crystal	space group	case	method	remark	calculated band gap E<sub>g</sub> [eV]	experimental value
MnTiO<sub>4</sub>	P4/m	-	r²SCAN+U	-	2.2	-
beryllium aluminium oxide	Pmma	-	r2SCAN	-	5.2	BeAl2O4 (Pnma): band gap = 9.0 eV (approximate value)
Ge<sub>2</sub>AsTe<sub>3</sub>	Immm	-	r²SCAN+rVV10	-	0.0	-
CeMgV2O8	C2/m	-	HSE06	-	3.7	-
AsS<sub>3</sub>	P4<sub>1</sub>32	-	G0W0 with spin-orbit coupling	-	4.2	-
TaGaAs	C2/m	-	r2SCAN	-	0.0	-
RhSbP	P2<sub>1</sub>/c	-	r²SCAN+rVV10	-	0.6	-
Be11SnSe12	P-31m	-	HSE06	-	0.0	-
TlHoW<sub>2</sub>O<sub>8</sub>	C2/c	-	HSE06	4f levels left out	4.0	-
CaBe<sub>3</sub>O<sub>4</sub>	Ama2	-	HSE06	-	5.6	-
half-Heusler TiIrSb	F-43m	-	HSE06	-	1.7	optical gap = 2.4 eV (diffuse reflectance)
PtP4F12	I-43m	-	G0W0 with spin-orbit coupling	-	8.2	-
ScGaS<sub>3</sub>	Cmc2<sub>1</sub>	-	HSE06	-	2.8	-
Lu7AgGe4O20	P1	-	r2SCAN	-	1.1	-
SrGa2SiO6	P21/c	-	HSE06	-	5.3	-
MgInI<sub>3</sub>	Pnma	-	HSE06	-	2.6	-
ZnBe<sub>4</sub>S<sub>5</sub>	P2<sub>1</sub>	start: r²SCAN	GW (G0W0 from r²SCAN)	-	5.5	-
Mg<sub>4</sub>W<sub>3</sub>TeO<sub>16</sub>	P2	-	r2SCAN	-	3.4	-
Ti<sub>3</sub>NbN<sub>5</sub>	Cmcm	-	r2SCAN	-	0.0	-
NaTaTe<sub>2</sub>	P6<sub>3</sub>/mmc	-	r²SCAN+rVV10	-	0.6	-
Gd2UO6	P-3m1	-	HSE06	-	3.5	-
NaPd<sub>2</sub>GaSe<sub>4</sub>	Pmmn	-	HSE06	-	1.2	-
Sr15LaAcHf15O48	P1	-	r²SCAN0	-	6.8	-
La2Sn2O7	Fd-3m	-	DD-r²SCANH with spin-orbit coupling	-	5.5	optical gap = 3.93 eV (cubic, hydrothermal powder, 13 nm crystallites, from absorption edge, UV-vis diffuse reflectance)